Crystal, Symmetry, System, Functional, Remark, Theoretical E_g [eV], experimental value
Sn2Pb3Se2Te3, "Imm2, no. 44", -, HSEsol, -, 0.24, -
Sr2AuP, R3m, on the lattice of Ba2AuP, N12, -, 0.92, -
In2Al5Sb6As, "R3m, no. 160", under biaxial strain of -3% in the (0001) plane, HSE06, -, 0.64, -
Cd2In3MnS8, "R-3m, no. 166", at the lattice parameters of Mg2In3MnS8, PBEsol+DMFT, -, 0.00, -
Hf6SnBi2, "P-62m, no. 189", "P-62m ordering, 42% unlike pairs", rMS-RPBEl, -, 0.00, -
LuScTa2O8, "P2, no. 3", under biaxial strain of +1.5% in the (100) plane, r2SCANh, -, 5.47, -
Cd3HgZn3S7, "R3m, no. 160", -, OFR2, -, 0.74, -
Ga2B3N5, Cm, +1.5% biaxial strain in the (010) plane, PBEsol, -, 2.66, -
Hf3SnSe3Te5, "P3m1, no. 156", P = 3 GPa, HSE06+D3(BJ), -, 0.00, -
LuBiC3N6, "R3, no. 146", "under biaxial strain of +2% in the (0001) plane, other dimensions fixed", HSE06, -, 3.98, -
In3GaTe2S2, F222, at 4.5 GPa, r²SCAN, -, 0.00, -
Li4RuO4, "I4/m, no. 87", -, HSE06, -, 0.00, -
CsK2Cl3, "P-3m1, no. 164", -, CAM-B3LYP, -, 9.20, -
ScBi2SeS3Cl, "Cm, no. 8", "under biaxial strain of +1.5% in the (001) plane, other dimensions fixed", r²SCAN, -, 2.00, -
Cs2Ba2PAs, P4mm, -, HSE06, -, 1.69, -
Zn8S5Se2Te, P3m1, -, HSE06, -, 1.18, -
Cs2HgSe2, "C2/m, no. 12", under biaxial strain of -1.2% in the (001) plane, HSE06, -, 2.48, "Cs2HgSe2 (Pbam): optical gap 3.0 eV (at an unstated temperature, by diffuse reflectance, on a powder)"
Ga3BP4, "Amm2, no. 38", -, HSE06, -, 1.59, -
Mg3Zn2CdSe3Te3, "Cm, no. 8", -, optB88-vdW, -, 1.39, -
Nb12WO33, "C2, no. 5", under biaxial strain of +1% in the (100) plane, optB88-vdW, -, 2.10, -
As2O3, R3m, -3% uniaxial strain along [1-100], LDA, doubtful: it relaxed to a cell whose proportions differ from the given one's by over 8%, 2.36, unstrained As2O3 (phase not stated): band gap 4.0 eV
KNCO, "R3m, no. 160", -, DD-RSH-CAM, -, 8.99, -
SrPtSn2Ge, I4mm, -, HISS, -, 0.00, -
C12H12Cl4AgN2, "P-1, no. 2", at the lattice parameters of C12H12Cl4CuN2, rev-vdW-DF2, "doubtful: a missing or small moment may come from starting with too little spin, or none", 0.00, -